Computed values

DFT-HSE06 predicts that a neutral vacant Se site (Va_Se) (next to 2 Cd and 2 Zn) in monoclinic Cd₂ZnSe₂Te (Cm) (cell size N_atoms = 36) has a computed max. energy gap near EF of 2.051 eV and a computed highest occupied to lowest unoccupied eigenvalue gap of 2.051 eV.
CHGNet 0.3.0 (machine-learned potential) gives the (100) surface of NiPt (C2/m) (8.7 Å film) a γ_surf of 1.2 J/m2.
DFT-PBEsol gives monoclinic Ba₂GeSe₂Te₂ (P2₁/m) a heat of formation of -1.2 eV/atom.
PET-OMat-S (machine-learned potential) predicts that monoclinic Al₂InB₃Sb₆ (Cm) has an average volume per atom of 25 Å³/atom.
DFT-HSE06 gives trigonal ordered Sc₀.₅In₀.₅N (P3m1) a computed bandgap of 2.5 eV.
HSE06@PBE predicts that neutral Br on the Cl site (Br_Cl) (site 2 of 2) in monoclinic ordered KCl₀.₆Br₀.₄ (C2/m) (cell size N_atoms = 30) has a computed max. energy gap near EF of 5.674 eV and a computed highest occupied to lowest unoccupied eigenvalue gap of 5.674 eV.
DFT-PBE gives the (101̄1) face of rhombohedral AlCu (R3̄m) (film thickness 9.6 Å) (remark: doubtful) a near-Fermi-level density of states (DOS, window half-width ≈ 0.2 eV) of 0.312 states/eV per atom.
DFT-HSE06 predicts that the (112̄0) face of trigonal B₂NP (P3m1) (film thickness 10.1 Å) has an ionisation energy of 4.9 eV.
SevenNet-l3i5 (machine-learned potential) gives triclinic Al₃Ga₃PN₅ (P1) a bulk modulus B of 148 GPa.
PET-OMat-S (machine-learned potential) gives CsCl-type CsI an average volume per atom of 51 Å³/atom. Experimentally, it has a volume of 47.62 Å³/atom (diffraction).
DFT-r2SCAN gives neutral Ru on the Ir site (Ru_Ir) in tetragonal RuIrO₄ (P4̄2₁m) (cell size N_atoms = 24) a mean outward displacement of first-shell atoms from the defect site of -0.014 angstrom and a largest displacement magnitude among host-lattice atoms of 0.018 angstrom.
DFT (LDA) predicts that As substituting for Se in 2H-WSe2 (P63/mmc) (under +4.5% of biaxial strain in the (0001) plane, 1 in 16) (remark: doubtful) has a cell spin magnetic moment of 0.000 μ_B and a largest local spin magnetic moment μ_spin of 0.000 μ_B.
DFT-PBEsol predicts that As incorporated on the Te sublattice (As_Te) in tetragonal KLiTe (P4/nmm) (biaxial ε∥ = -1% on (001), doping level 1/8) has a computed max. energy gap near EF of 2.108 eV and a computed highest occupied to lowest unoccupied eigenvalue gap of 0.000 eV.
DFT-r2SCAN gives trigonal In₃NP₂ (P3m1) a lattice constant a of 3.964 angstrom and a unit-cell parameter c of 9.780 angstrom.
DFT (LDA) gives the (001) face of orthorhombic TiAl₂ (Cmcm) (film thickness 9.4 Å) a computed bandgap of 0.0 eV.
DFT-HSE06 gives the (110) face of ZB GaAs (film thickness 10.1 Å) a computed bandgap of 1.4 eV. Experimentally, bulk GaAs (zincblende, F-43m) has a band gap of 1.42 eV (297 K, earlier measurement quoted from literature).
DFT-r2SCAN gives Cu substituting for Fe (site 1 of 2) in Fe6GaBi (P-6m2) (1 in 18) a near-Fermi-level density of states (DOS, window half-width ≈ 0.4 eV) of 0.502 states/eV per atom, a spin polarisation of the electronic states near the Fermi level of -32.88 %, a cell spin magnetic moment of 43.88 μ_B and a largest local spin magnetic moment μ_spin of 2.719 μ_B.
DFT-PBE gives zinc-blende HgSe (F4̄3m) (remark: doubtful) a polycrystalline shear modulus in the Voigt-Reuss-Hill approximation of 12.71 GPa, a VRH-averaged elastic modulus E of 34.72 GPa, an elastic constant C11 of 51.70 GPa, an elastic constant C12 of 38.77 GPa, an elastic constant C44 of 19.93 GPa and a polycrystalline Poisson's ratio ν (Hill average) of 0.366. As measured, HgSe (F-43m) has a shear modulus of 14.8 GPa (isotropic average of measured elastic constants), a C11 of 69 GPa (0 K, 10 MHz ultrasonic pulse-echo), a C12 of 44 GPa (cubic), a C44 of 22.7 GPa (zinc blende, 292 K, ultrasound) and a Poisson's ratio of 0.361 (isotropic average of measured elastic constants).
DFT-PBE gives monoclinic ZrTaNbN₃ (Cm) an average distance from Zr to its 6 nearest neighbors of 2.266 angstrom.
DFT-PBE predicts that P incorporated on the C sublattice (P_C) (next to 2 Hf and 4 Ta) in rhombohedral HfTa₃C₄ (R3̄m) (biaxial ε∥ = +3% on (111), doping level 1/16) has an energy of substitution of 1.1 eV.
B3LYP gives trigonal ordered Na₀.₅Li₂.₅Sb (P3m1) a computed bandgap of 1.9 eV.
MS2 predicts that the (11-20) surface of wurtzite SiGe (P63mc) (7.9 Å film, hydrogen-capped) has an electron affinity of 2.9 eV.
DFT-PBE predicts that the (101̄0) face of hexagonal ZnS (film thickness 16.2 Å) has an electron affinity of 3.4 eV. When ZnS (phase not stated) is measured, the electron affinity is 3.9 eV (300 K).
DFT (LDA) predicts that a two-dimensional crystal of PbS has a lattice constant a of 4.124 angstrom, a mean nearest-neighbour (NN) spacing of 2.646 angstrom, a thickness between the outermost atoms of 2.809 angstrom and an average distance from Pb to its 5 nearest neighbors of 2.866 angstrom.